Simulation summary

Within r²SCAN, Y2Be2ZrO7 (space group C2/c) is found to have a volume of 11.2 Å³/atom. Ta3AgSi (space group P4bm) was studied in r²SCAN, where its volume equals 16.9 Å³/atom. Li2Zn3P2H2 (space group P1) was studied in r²SCAN, where its volume equals 17.3 Å³/atom. PbSn3Se4 (space group Pm-3m) was studied in r2SCAN+rVV10, where its volume equals 27.4 Å³/atom. LaSn3Si3 (space group P-3) was studied in r²SCAN, where its volume equals 24.4 Å³/atom. Au2RuO3 (space group Pm) was studied in r²SCAN, where its volume equals 13.4 Å³/atom. Sn2(PO4)F (space group P-1) was studied in r2SCAN+rVV10, where its volume equals 15.8 Å³/atom. Within r2SCAN+rVV10, IrI2Br2 (space group P-1) is found to have a volume of 32.0 Å³/atom. Within r²SCAN, CaZnSnN2 (space group R-3m) is found to have a volume of 14.8 Å³/atom. Within PBEsol, Nb3Fe3C (space group Fd-3m) is found to have a volume of 12.6 Å³/atom. As measured, BiB3O6 (C2) has a volume of 11.13 Å³/atom (diffraction). BiB3O6 (bismuth triborate) (space group C2) was studied in r2SCAN+rVV10, where its volume equals 10.8 Å³/atom. Li3Tc4ON7 (space group Cmc2_1) (spin polarization neglected) was studied in r2SCANh, where its volume equals 9.6 Å³/atom.